Compound; Symmetry; Case; Theory; Remark; Volume [Å³/atom]; measured
CoRuCu; No. 156; -; MACE-MPA-0 (machine-learned potential); -; 12.5; -
ZrTi6N7; No. 166; external pressure of 10 GPa; PBE; -; 9.6; -
CSiO4; No. 44; external pressure of 7.5 GPa; PET-MAD-S 1.6 (machine-learned potential); -; 11.4; -
LiLaCdP2; No. 47; -; AM05; -; 19.3; -
OsIrTe4; P2/m; -; rVV10; -; 26.1; -
ScCd2; P6/mmm; at 3 GPa; vdW-DF-cx; -; 20.2; -
FeGa4; No. 229; -; PBEsol; doubtful; 16.4; -
fcc Pt; -; -; PBE; -; 15.6; volume = 15.09 Å³/atom (diffraction)
AgLaNb2O7; I-4m2; at 2.5 GPa; PET-MAD-S 1.6 (machine-learned potential); -; 14.3; AgLaNb2O7 (I41/acd) at ambient pressure: volume = 14.63 Å³/atom (diffraction)
alpha-GeTe; -; (0001)-plane biaxial strain: -1.5%; WC; -; 26.6; unstrained GeTe (Fm-3m): volume = 26.81 Å³/atom (diffraction)
Ge2N2O; No. 36; -; PBE; -; 14.4; volume = 13.68 Å³/atom (diffraction)
AlCNi3; No. 221; +3% [110] uniaxial strain; PBEsol; -; 10.5; -
Ca2CoO2Cl2; I4/mmm; -; PBEsol; -; 15.5; -
HfWS4; No. 65; external pressure of 1 GPa; PBE; -; 20.5; -
tetragonal BaTiO3; P4mm; +1% biaxial strain in the (110) plane; BLYP; doubtful: it relaxed to a cell whose proportions differ from the given one's by over 8%; 14.7; unstrained BaTiO3 (P4mm): volume = 12.81 Å³/atom (298 K, diffraction)
Ge2SbAuTe5; P3m1; -1% biaxial strain in the (0001) plane; PET-OMat-S (machine-learned potential); -; 27.9; -